First-principles data

formula & symmetry & system & experiment & theory & remark & volume per atom [Å3/atom] \\
\hline
As3AuO6 & C2/m, no. 12 & 2 GPa & - & GGA-PBEsol & - & 13.2 \\
CaAsP & Pna21, no. 33 & - & - & r²SCAN & - & 28.8 \\
Cd2Sn2S3Se & R-3m & - & - & GGA-PBEsol & - & 22.3 \\
yttrium scandium nitride (YSc4N5) & R-3m, no. 166 & -2% [1-100] uniaxial strain & - & MACE-MPA-0 (machine-learned potential) & - & 12.0 \\
L12 FePd3 & Pm-3m, no. 221 & -0.8% [110] uniaxial strain & - & HISS & doubtful: the run may have ended in a false, metastable or unconverged electronic or spin state & 14.4 \\
SrMgCoGa2 intermetallic & P4/mmm, no. 123 & ↑↓↑↓ spin stacking of (110) planes & - & GGA-PBEsol & - & 20.2 \\
lithium cadmium chloride (LiCdCl3) & Cmc21, no. 36 & - & - & rev-vdW-DF2 & - & 23.4 \\
C6H15N3O7 & P21, no. 4 & 3 GPa & C6H15N3O7 (P21) at ambient pressure: volume 8.83 Å³/atom (293 K, diffraction) & r2SCAN+D3(BJ) & - & 7.4 \\
InGa2AlP4 & I-4 & - & - & SCAN & - & 21.6 \\
Fe13Ga3 intermetallic & Amm2, no. 38 & 2.5 GPa & - & PET-OMat-S (machine-learned potential) & - & 11.7 \\
Al8N3As4Sb & P3m1, no. 156 & - & - & r²SCAN & - & 18.4 \\
CIN & P4/nmm, no. 129 & - & - & rVV10 & - & 26.2 \\